DFT results

## In3Al2P4As (C2, #5), (100)-oriented surface, 9.1 Å slab
mTASK results
computed minimum vertical band gap: 1.300 eV

## KCdN3O6 (R3), Sr substituting for K, 1 in 4
r2SCAN meta-GGA results
cell parameter a: 7.522 Å
lattice parameter c: 9.047 Å
average distance from the dopant site to its 12 nearest neighbors: 2.987 Å
ΔV/V (per-atom volumes): -1.558 %

## Zr2Ti2Zn2GaSi (C222, #21)
r2SCAN meta-GGA results
computed energy gap: 0.00 eV

## YScIn2N4 (I-4m2, #119), (100)-oriented surface, 7.1 Å slab
HSE06 hybrid DFT results
EA: 2.66 eV

## Cu2ZnSnSeTe3 (Cm, #8), (010)-oriented surface, 4.2 Å slab
HSE06 hybrid DFT results
remark: doubtful: it includes the strain energy of another functional's geometry
surface energy per unit area: 0.34 J/m²

## Zr5Te4 (I4/m, #87), Y_Zr (12-fold site), 1-in-15 replacement
GGA-PBEsol results
energy of substitution: 0.51 eV

## Ti3VIn2 (Amm2, #38)
GGA-PBEsol results
mean density of states in a window of roughly ±0.4 eV centred on EF: 1.114 states/eV per atom
spin polarization near EF: -0.95 %
max. Γ phonon freq. (computed cell): 272.4 cm^-1
largest local magnetic moment (spin contribution): 0.467 Bohr magnetons
enthalpy of mixing ΔH_mix from the I4/mmm end members V2In and Ti2In: 37.06 meV/atom

## FeSb2O6 (P42/mnm), (100) surface, 9.4 Å film
HISS results
magnetic moment: 0.44 μB/atom

## Cd5HgS3Se3 (Cm, #8)
r2SCAN meta-GGA results
E_form: -0.67 eV per atom

## Hf2Ni2Sn (P4_2/mnm, #136), (100)-oriented surface, 10.5 Å slab
HISS results
mean density of states in a window of roughly ±0.4 eV centred on EF: 0.457 states/eV per atom

## Sc2Pt2Ga (Immm, #71), (100)-oriented surface, 6.3 Å slab
r²SCAN+SOC results
mean density of states in a window of roughly ±0.2 eV centred on EF: 0.738 states/eV per atom

## Mg2NiAg (Fm-3m)
MS-PBEl results
mean density of states in a window of roughly ±0.4 eV centred on EF: 0.426 states/eV per atom

## ZnCd5Be2S4Te4 (Cm, #8)
HSE06 hybrid DFT results
E_form: -0.65 eV per atom

## Cs2TaBr2I4 (C2/m)
GGA-PBEsol results
E_form: -1.26 eV per atom

## Ag3SeF2 (Immm, #71)
SevenNet-0 (machine-learned potential) results
remark: doubtful: it relaxed to a cell whose proportions differ from the given one's by over 8%
cell volume per atom: 17.3 Å³/atom

## V3W (P4/mmm)
HSE06 hybrid DFT results
mean density of states in a window of roughly ±0.4 eV centred on EF: 1.066 states/eV per atom

## KHgS (C2/m, #12), (001)-oriented surface, 21.3 Å slab
r²SCAN+rVV10 results
valence band maximum below the vacuum level: 3.22 eV

## Fe4CoNi15 (P4/mmm, #123)
SevenNet-0 (machine-learned potential) results
E_form: -0.02 eV per atom

## ZrGa2Al3 (C2/c), (001) surface, 7.8 Å film
PET-MAD-S 1.6 (machine-learned potential) results
surface energy per unit area: 0.97 J/m²

## MnFePd3Ni3 (P4mm, #99)
LAK results
magnetic moment: 1.29 μB/atom

## LaVO4 (P4/nbm, #125)
HSE06 hybrid DFT results
computed energy gap: 4.14 eV
measured: LaVO4 (monoclinic monazite, P21/c): band gap 3.5 eV (powder)

## IrNi5 (P-62m, #189), (10-10)-oriented surface, 3.8 Å slab
GGA-PBEsol results
mean density of states in a window of roughly ±0.2 eV centred on EF: 1.700 states/eV per atom
spin polarization near EF: -37.65 %
largest local magnetic moment (spin contribution): 0.795 Bohr magnetons

## HfTiNbPd (P4mm, #99)
MVS results
mean density of states in a window of roughly ±0.2 eV centred on EF: 0.857 states/eV per atom
⟨vF⟩: 4.051 10⁵ m/s

## CdZnI4 (P-4m2), Te substituting for I (next to 2 Cd), 1 in 16
MACE-MPA-0+D3(BJ) (machine-learned potential) results
energy of substitution: 1.74 eV

## GaAl3PAs3 (Pmm2, #25), P_Ga⁰, supercell of 32 atoms
DSH results
computed highest occupied to lowest unoccupied eigenvalue gap: 0.708 eV

## Sc2VPt9 (P4/mmm)
r2SCAN meta-GGA results
remark: doubtful
largest local magnetic moment (spin contribution): 1.299 Bohr magnetons

## Zr8C3N2 (C2/m, #12), (110)-oriented surface, 16.7 Å slab
HSE06 hybrid DFT results
E_vac − EF: 3.10 eV

## Ti3MnCr4 (Im-3m)
r2SCAN meta-GGA results
E_form: 0.30 eV per atom

## V5Se3S (Cm, #8)
HSE06 hybrid DFT results
mean density of states in a window of roughly ±0.4 eV centred on EF: 0.455 states/eV per atom

## MgSc2N (P6_3/mmc, #194)
v2-sregTM results
mean density of states in a window of roughly ±0.2 eV centred on EF: 0.965 states/eV per atom

## MgO
mBEEF results
computed largest Eg near the Fermi energy: 5.815 eV
computed highest occupied to lowest unoccupied eigenvalue gap: 5.815 eV
measured: band gap 7.7 eV (rock salt)

## IrNi4Zn5 (P4/mmm, #123), (110)-oriented surface, 8.3 Å slab
DFT-LDA results
remark: doubtful
mean density of states in a window of roughly ±0.2 eV centred on EF: 0.538 states/eV per atom